First-principles data

We ran GGA-PBE on monoclinic Ag₂TeO₃ (space group C2/m) (-3% uniaxial strain along [100], other dimensions held) and found that its E_strain is 1.494 meV per atom and its σ (uniaxial, tension positive) is -0.841 GPa. We ran CHGNet 0.3.0 (machine-learned potential) on cubic PbCaFeNbO₆ (space group F4̄3m) (remark: not the ground state) and found that its min. optical phonon freq. at Γ (imag. as negative) is -203.9 cm^-1. We ran GGA-PBEsol on rhombohedral Y₂ScInN₄ (space group R3m) and found that its formation energy per atom is -1.40 eV/atom. When monoclinic Ta₃Si₃C₅ (space group Cm) is calculated with PET-OMat-S (machine-learned potential), the V/N is 10.8 Å³/atom. When trigonal Mg₄S₂SeTe (space group P3m1) is calculated with SevenNet-0+D3(BJ) (machine-learned potential), the formation energy per atom is -1.23 eV/atom. We ran GGA-PBEsol on MgCd4Se5 (space group I-4m2) (+2% uniaxial strain along [110], other dimensions held) and found that its mean distance to the closest neighbouring atom is 2.635 Å, its minimum first-shell distance around Cd is 2.653 Å and its distance from Cd to its farthest first-shell neighbor is 2.656 Å. We ran GGA-PBEsol on monoclinic Pb₇S₆Se (space group C2/m) (+1% uniaxial strain along [001]) and found that its V/N is 26.2 Å³/atom. When triclinic ScNb₂VB₄ (space group P1) (P1 order with 50% unlike pairs) is calculated with SevenNet-0 (machine-learned potential), the formation energy per atom is -0.73 eV/atom. We ran r²SCAN on hexagonal Ti₃Ni₃Ge₂Si (space group P6̄) and found that its formation energy per atom is -0.72 eV/atom. As measured, NaCeO2 (I41/amd) has a = 4.779 Å (1.5 K, neutron powder diffraction). We ran GGA-PBE on tetragonal NaCeO₂ (space group I4₁/amd) and found that its ρ_calc is 5.107 g/cm³, its mean distance to the closest neighbouring atom is 2.416 Å, its unit cell dimension a is 4.777 Å, its lattice parameter c is 11.12 Å and its average Ce-site bond length (6 nearest neighbors) is 2.416 Å. When rhombohedral Rb₄EuCl₆ (space group R3̄c) is calculated with PBE+U, the unit cell dimension a is 13.02 Å and the lattice parameter c is 16.06 Å. Experimentally, Ca2Si (Pnma) has a band gap of 0.9 eV (298 K, from conductivity slope or optical absorption edge, not stated which). When Ca2Si (space group P63/mmc) is calculated with GGA-PBE, the computed band gap Eg is 0.00 eV. As measured, unstrained SiC (6H, P63mc) has a band gap of 3.02 eV (indirect). We ran GGA-PBE on 6H-SiC (space group P6₃mc) (+2.4% biaxial strain in the (11-20) plane) and found that its computed band gap Eg is 2.01 eV. We ran MACE-MPA-0+D3(BJ) (machine-learned potential) on P4O3S3 (space group C2) (remark: without LO-TO splitting) and found that its highest-frequency Γ mode without LO–TO splitting is 664 cm^-1. When Hg3Sb2 (space group Pn-3m) is calculated with r²SCAN (remark: doubtful), the density of electronic states g(E) within roughly 0.2 eV on either side of the Fermi level is 0.412 states/eV per atom. When CuTaS3 (space group Amm2) (on the lattice of NaTaS3) is calculated with LDA, the density of electronic states g(E) within roughly 0.2 eV on either side of the Fermi level is 0.280 states/eV per atom.